First-principles data

Formula & Space group & Case & Method & Remark & Highest-frequency Γ mode without LO–TO splitting [cm⁻¹] & experiment \\
\hline
lithium metathiogermanate & Cc & - & PET-OMat-S+D3(BJ) (machine-learned potential) & without LO-TO splitting & 435 & - \\
WSiGe & P3212 & +0.75% uniaxial strain along [0001] & MACE-MPA-0 (machine-learned potential) & without LO-TO splitting & 319 & - \\
cubic thorium dioxide & - & +2% biaxial strain in (001), no Poisson relaxation & PBEsol+D3(BJ)-ATM & without LO-TO splitting & 450 & ThO2 (Fm-3m): highest zone-centre phonon = 466 cm⁻¹ (by Raman spectroscopy, on a single crystal) \\
N3 Sc2 Y1 & P-3m1 & - & r²SCAN & without LO-TO splitting & 635 & - \\
cobalt distannide & I4/mcm & (001) biaxial strain, ε = -1.5% & PBEsol & without LO-TO splitting & 235 & - \\
ordered W$_{0.5}$Mo$_{0.5}$O$_3$ & P4mm & under uniaxial strain of +1.6% in the [100] direction & PBE & without LO-TO splitting & 972 & - \\
Al3 As2 Sb1 & P3m1 & - & PBEsol & without LO-TO splitting & 368 & - \\
Co3 Ga1 Mn3 Si1 & P4mm & - & SevenNet-l3i5 (machine-learned potential) & doubtful: it relaxed to a cell whose proportions differ from the given one's by over 8%; without LO-TO splitting & 424 & - \\
Al3B2P2As3 & R3m & - & MACE-MPA-0 (machine-learned potential) & without LO-TO splitting & 474 & - \\
L12 lanthanum tristannide & - & under uniaxial strain of +2.25% in the [001] direction & PBE & without LO-TO splitting & 137 & - \\
Sn4PbS3Te2 & R3m & - & PET-OMat-S (machine-learned potential) & without LO-TO splitting & 208 & - \\
Ga6 Se7 & P2$_1$/m & - & PET-OMAD-S (machine-learned potential) & doubtful: it relaxed to a cell whose proportions differ from the given one's by over 8%; without LO-TO splitting & 297 & - \\